r²SCAN gives BaSnO3 (R-3) a mean atomic volume of 16 Å^3/atom. Experiment gives BaSnO3 (Pm-3m) a volume of 13.87 Å³/atom (diffraction).
MACE-MPA-0 (machine-learned potential) gives Ti5C4N (Immm) a mean atomic volume of 10 Å^3/atom.
PBEsol predicts that SrCa3Cu4 (P3m1) has a mean atomic volume of 27 Å^3/atom.
rMS-RPBEl predicts that Nb2MoGe2 (P4/mbm) has a mean atomic volume of 16 Å^3/atom.
HSE06 predicts that Y6ScInN8 (P2/m) has a mean atomic volume of 14 Å^3/atom.
HSE12 gives TiPt2Al (P4/mmm) a mean atomic volume of 15 Å^3/atom.
r²SCAN+rVV10 predicts that PtTaF6 (Fm-3m) has a mean atomic volume of 20 Å^3/atom.
SCAN predicts that Cs6AgAuSe2 (P-6m2) has a mean atomic volume of 56 Å^3/atom.
MACE-MPA-0 (machine-learned potential) gives Fe2B3 (Cmcm) a mean atomic volume of 7 Å^3/atom.
MACE-MPA-0 (machine-learned potential) predicts that Ag3RhCo6 (P3m1) has a mean atomic volume of 14 Å^3/atom.
PBEsol predicts that Ag2Al2SeS3 (C2/m) has a mean atomic volume of 29 Å^3/atom.
LDA gives Fe4IrNiSi2 (P-4m2) a mean atomic volume of 11 Å^3/atom.